Calculated properties

With r2SCAN+rVV10, we obtain for a neutral native carbon interstitial (C$_{\mathrm{i}}$) in 3R graphite (C) (32-atom supercell) a theoretical largest E$_{g}$ near the Fermi energy of 0.810 eV and a theoretical HOMO-LUMO energy gap ΔE$_{HL}$ of 0.000 eV. When C (diamond, Fd-3m) is measured, the band gap is 5.47 eV (undoped). With PET-OMat-S (machine-learned potential), we obtain for Ta$_{3}$NbP$_{4}$ (C2) a polycrystalline transverse sound velocity of 3.384 km/s and a Debye temperature from elastic constants of 444.8 K. With PBEsol, we obtain for CdHg$_{2}$Zn$_{3}$Se$_{3}$Te$_{3}$ (P31m) a formation energy of -0.33 eV/atom. With PBE, we obtain for the neutral hydrogen interstitial (H$_{\mathrm{i}}$) in Ti$_{6}$GaBSb (P-6) (27-atom supercell) a maximum displacement of a host atom from its unrelaxed position of 0.094 Å. Calculations on the neutral germanium vacancy (V$_{\mathrm{Ge}}$) (site 2 of 2) in GeSi$_{2}$N$_{4}$ (Pm) (28-atom supercell) with PBEsol (remark: doubtful) yield a highest spin moment of any atom of 0.634 Bohr magnetons. Calculations on the (11-20) surface of Cs2AgGaCl6 (P-3m1) (14.8 Å film) with HSE06 yield a theoretical E$_{g}$ of 3.68 eV. With PET-OMAD-S (machine-learned potential), we obtain for the (11-20) surface of Nb2AlC MAX phase (P63/mmc) (4.6 Å film) a surface energy per unit area of 2.67 J/m2. Calculations on Cs$_{3}$AgCl$_{4}$ (Pm-3m) with PBE+D3(BJ) (remark: doubtful: it includes the strain energy of another functional's geometry) yield an excess enthalpy over a mechanical mixture of Fm-3m CsCl and Fm-3m AgCl of 162.5 meV/atom. With PBEsol, we obtain for a neutral iridium-on-tellurium antisite (Ir$_{\mathrm{Te}}$) (site 2 of 2) in Ir$_{3}$Te$_{4}$Se$_{4}$ (P-1) (33-atom cell, chemical potentials of the pure elements) an E$_{f}$ of 2.42 eV. Calculations on an oxygen-for-nitrogen substitution (O$_{\mathrm{N}}$) (site 2 of 3) in HfZrTiN$_{3}$ (C2) (on 1 of 15 sublattice sites) with vdW-DF-cx (remark: doubtful: it includes the strain energy of another functional's geometry) yield an energy of substitution of -1.27 eV. With SevenNet-l3i5+D3(BJ) (machine-learned potential), we obtain for the rock-salt RbBr (110) surface (14.9 Å slab) a surface energy per unit area of 0.26 J/m2. Calculations on a gallium-for-silicon substitution (Ga$_{\mathrm{Si}}$) in tetragonal WSi$_{2}$ (I4/mmm) (on 1 of 18 sublattice sites) with PBEsol yield a cell length a of 3.204 Å, a c-axis length of 7.858 Å, a mean dopant–neighbour distance over the 10 closest atoms of 2.638 Å and a volume change per atom of 0.615 %. Calculations on a two-dimensional structure of epsilon-InSe (2-layer-thick film) with PET-OMAD-S+D3(BJ) (machine-learned potential) yield a cleavage energy of 0.51 J/m2. With r2SCAN+D3(BJ), we obtain for 1T-SnSSe a theoretical E$_{g}$ of 1.04 eV. As measured, SnSSe (alloy, P-3m1) has a band gap of 1.59 eV (nanostructure, diffuse reflectance). Calculations on Ta$_{2}$GaC MAX phase (P6$_{3}$/mmc) with PBEsol yield a volume per atom of 14.0 Å³/atom. With PET-OMAD-S+D3(BJ) (machine-learned potential), we obtain for W$_{2}$MoSi$_{6}$ (C222) a frequency of the lowest Γ-point optical mode (negative values denote imaginary frequencies) of 151.4 cm^-1. With PBE, we obtain for the InGaP$_{2}$ (100) surface (Pmn2$_{1}$) (6.1 Å slab) an average distance from each atom to its closest neighbor of 2.405 Å, a separation of the film's two opposite outermost atomic planes of 4.595 Å and a min. internuclear distance of 2.328 Å. With PBE, we obtain for the GaAl$_{4}$As$_{5}$ (100) surface (I-4) (4.5 Å slab) (remark: doubtful: it includes the strain energy of another functional's geometry) a surface energy per unit area of 1.18 J/m2. Calculations on the alpha-cristobalite GeO$_{2}$ (001) surface (9.1 Å slab) with PBE+D3(BJ) yield an electron affinity χ of 5.95 eV. With EAM (force field), we obtain for MoW$_{5}$ (Cmmm) a volume per atom of 15.9 Å³/atom. Calculations on WMoS$_{2}$Te$_{2}$ (P3m1) with rev-vdW-DF2 yield a cell length a of 3.348 Å and a c-axis length of 13.27 Å. With PBEsol, we obtain for a neutral gallium-on-antimony antisite (Ga$_{\mathrm{Sb}}$) (site 3 of 6) in GaAl$_{5}$Sb$_{6}$ (Pm) (24-atom cell, chemical potentials of the pure elements) an E$_{f}$ of 1.71 eV. Calculations on Mg2CdZnO4 (P3m1) with MACE-MPA-0 (machine-learned potential) yield a C44 of 28.87 GPa. With PBE, we obtain for the TiSi (100) surface (Cmmm) (7.3 Å slab) an average DOS within approximately ±0.2 eV of the Fermi level of 0.724 states/eV per atom. Calculations on Zn$_{2}$Sc$_{3}$GaO$_{8}$ (R-3m) with MACE-MPA-0+D3(BJ) (machine-learned potential) yield an incompressibility of 173 GPa. Calculations on KNa2SbS4 (I-42m) with r2SCAN yield a formation energy of -1.00 eV/atom. Calculations on the (110) surface of TiNb2CN2 (I4mm) (6.6 Å film) with MACE-MPA-0 (machine-learned potential) yield a surface energy per unit area of 1.44 J/m2. With LDA, we obtain for a neutral O vacancy (site 2 of 3) in MoO3-II (P21/m) (32-atom cell) a theoretical largest E$_{g}$ near the Fermi energy of 1.172 eV and a theoretical HOMO-LUMO energy gap ΔE$_{HL}$ of 0.000 eV. Experimentally, undoped MoO3 (Pnma) has a band gap of 2.9 eV (crystalline). With PBE+D3(BJ), we obtain for a bismuth-for-sulfur substitution (Bi$_{\mathrm{S}}$) (site 1 of 4) in GaS (P6$_{3}$mc) (on 1 of 24 sublattice sites) a cell length a of 3.599 Å, a c-axis length of 31.42 Å, a mean dopant–neighbour distance over the 3 closest atoms of 2.746 Å and a volume change per atom of 2.381 %. Calculations on the (11-20) surface of InBP2 (R3m) (7.4 Å film) with PBE yield a theoretical direct gap E$_{g}$,dir of 0.759 eV. Calculations on FeOF (Pmn2$_{1}$) with PBEsol yield a cell length a of 2.983 Å, a length of lattice vector b of 4.613 Å and a c-axis length of 4.630 Å. Calculations on MgSn3Se4 (Pm-3m) with LDA yield an average DOS within approximately ±0.4 eV of the Fermi level of 0.089 states/eV per atom.